At the DFT (PBEsol) level, tetragonal TaPd2In (space group P4/mmm, No. 123) shows a volume per atom of 16.5 Å³ per atom.

According to WC, trigonal Sc2S (space group P-3m1, No. 164) (+2.4% uniaxial strain along [1-100]) has a volume per atom of 20.3 Å³ per atom.

According to vdW-DF, rhombohedral Pd3Se2 (space group R32, No. 155) has a volume per atom of 21.0 Å³ per atom.

At the DFT (PBEsol) level, rhombohedral ordered MgS0.8Se0.2 (space group R3m, No. 160) shows a volume per atom of 23.2 Å³ per atom.

According to mBEEF, tetragonal ordered MgS0.25Se0.5Te0.25 (space group P-4m2, No. 115) has a volume per atom of 26.9 Å³ per atom.

In experiments on unstrained Li2O (Fm-3m), the volume is 8.22 Å³/atom (diffraction). According to DFT (PBEsol), Li2O (space group P42/mnm) (+3% biaxial strain in the (001) plane) has a volume per atom of 9.9 Å³ per atom.

According to r2SCAN meta-GGA, monoclinic SrZrGe2O7 (space group C2, No. 5) has a volume per atom of 13.9 Å³ per atom.

According to DFT (PBEsol), trigonal Ru3Sb2 (space group P-3m1, No. 164) has a volume per atom of 17.5 Å³ per atom.